DFT results

Mo2ZrO8, nanosheet by revPBE => ionization energy 8.71 eV
ZrAl2SrO6 (R32), at p = 12 GPa by rigid-ion Morse (force field) => volume 9.8 Å³/atom
Bi2TeSe (P3m1) by GFN1-xTB (tight binding) => volume 28.6 Å³/atom
PbSiO3 (Pm-3m), biaxial ε_∥ = +0.8%, (111) plane by HSE06@PBE => computed smallest direct gap 4.296 eV
CuCoNb (Imma), biaxial ε_∥ = +1.6%, (001) plane by r²SCAN => density of states within about 0.2 eV of the Fermi level 1.029 states/eV per atom, spin polarisation near the Fermi level 0.22 %, largest spin moment on one atom 1.428 μB
GaAlIn2As4 (P3m1), at p = 1.5 GPa by GGA-PBE (remark: doubtful: the gap is so narrow that the bands may be crossed or inverted) => computed smallest direct gap 0.126 eV
WS2, nanosheet by r²SCAN => electron affinity 4.03 eV
Ga5ScN6 (Cm) by GFN1-xTB (tight binding) => volume 12.3 Å³/atom
CrLi2Na6O6 (R-3) by PBE+U => lattice constant a 6.182 Å, lattice constant c 16.04 Å
Sn4STe3 (Pm) by MACE-MPA-0 (machine-learned potential) => energy of formation -0.32 eV/atom
BiLi3 (P63/mmc) by HSE06@PBE => computed band gap 0.89 eV; vs measured: BiLi3 (Fm-3m): band gap 0.7 eV (thermal gap)
Al2Ga2SiO8 (C2/m) by GGA-PBE => lattice constant a 12.14 Å, lattice constant b 2.919 Å, lattice constant c 9.272 Å, density 4.370 g/cm³, mean distance to the nearest neighbour 1.832 Å, β of the conventional cell 126.1 °
Sn2YKO6 (P4/mmm) by GGA-PBE => volume 13.5 Å³/atom
Ba3Sn2O7 (I4/mmm) by GGA-PBEsol => density 6.850 g/cm³, mean distance to the nearest neighbour 2.232 Å, lattice constant a 4.147 Å, lattice constant c 21.47 Å, mean distance from the Sn site to its 6 nearest neighbours 2.072 Å; vs measured: a = 4.129, c = 21.46 Å (powder)
WNbTiN3 (Pm) by GGA-PBEsol => density of states within about 0.4 eV of the Fermi level 0.230 states/eV per atom
Al3Ga2Ni5 (P4/mmm) by GGA-PBE => density of states within about 0.2 eV of the Fermi level 0.419 states/eV per atom